DFT-PBEsol predicts that Ga3InN4 in #215 has a calculated E_g (direct) of 0.984 eV. As measured, Ga3InN4 (alloy, P63mc) has a band gap of 2.55 eV (film, 105 nm, 295 K, optical transmission).
DFT (LDA) predicts that ScIn2GaN4 in Cm (-1.5% biaxial strain in the (001) plane, other dimensions held) has a ΔE vs. the undeformed cell of 7.046 meV per atom and an average in-plane stress (tensile positive) of -5.604 GPa.
MACE-MPA-0 (machine-learned potential) predicts that InSi2N in P63/mmc (remark: doubtful: it relaxed to a cell whose proportions differ from the given one's by over 8%) has a lowest zone-center optical phonon frequency (negative if imaginary) of -411.2 cm^-1.
DFT (r2SCAN) predicts that monoclinic HfO2 in P21/c has a volume per atom of 11.4 A^3/atom. Experiment gives HfO2 (P21/c) a volume of 11.53 Å³/atom (diffraction).
PET-OMAD-S (machine-learned potential) gives MoB2 in #194 a Voigt–Reuss–Hill shear modulus of 211.8 GPa, a Young's modulus (Voigt–Reuss–Hill average) of 511.4 GPa, an elastic stiffness constant C11 of 543.0 GPa, an elastic stiffness constant C12 of 132.3 GPa, an elastic stiffness constant C13 of 162.1 GPa and an elastic stiffness constant C33 of 634.5 GPa. Measurements on MoB2 (phase not stated) find a Young's modulus of 569 GPa.
MACE-MPA-0 (machine-learned potential) predicts that MgZnSc4Se8 in #216 (-3% biaxial strain in the (001) plane, other dimensions held) has a ΔE vs. the undeformed cell of 17.70 meV per atom and an average in-plane stress (tensile positive) of -4.007 GPa.
MACE-MPA-0 (machine-learned potential) predicts that Ga2AlP3 in #119 has a volume per atom of 20.8 A^3/atom.
DFT-PBE gives SrTiO3 in #99 a volume per atom of 12.3 A^3/atom. Experiment gives SrTiO3 (Pm-3m) a volume of 11.91 Å³/atom (diffraction).
GLLB-SC predicts that SnSi4C5 in #156 (+1.5% biaxial strain in the (0001) plane, other dimensions held) has a calculated E_g (direct) of 3.407 eV.
DFT-PBEsol gives Zn4S2SeTe in #156 (remark: doubtful: the gap is so narrow that the bands may be inverted) an electron band mass of 0.11 m0.
DFT-PBE predicts that InTaO4 in #65 (-2% biaxial strain in the (100) plane) has a static dielectric constant of 33.3.
DFT-PBEsol predicts that TaNbIr2 in #123 (+0.8% biaxial strain in the (001) plane) has a volume per atom of 15.7 A^3/atom.
DFT-PBE predicts that Au2Cu2In3Sn in #25 (+2% biaxial strain in the (010) plane, other dimensions held) has an average in-plane stress (tensile positive) of 2.604 GPa.
LAK gives CuBiO2 in Immm (-0.75% biaxial strain in the (010) plane) a volume per atom of 17.2 A^3/atom.
DFT-PBEsol gives Pt in Fm-3m an elastic stiffness constant C44 of 83.74 GPa, a Poisson's ratio (Hill) of 0.389, a longitudinal wave speed c_L in a polycrystal of 4.223 km s⁻¹, a polycrystalline shear wave velocity of 1.802 km s⁻¹ and an elastic Debye temperature θ_D of 245.9 K. Experiment gives it a C44 of 76.5 GPa (fcc), a Poisson's ratio of 0.396, a longitudinal speed of sound of 3.96 km/s (298 K), a transverse speed of sound of 1.79 km/s (ultrasonic) and a Debye temperature of 230 K (moderate-temperature value).
DFT-PBEsol predicts that L12 Ni3Pd in #221 has a formation energy of 0.03 eV/atom.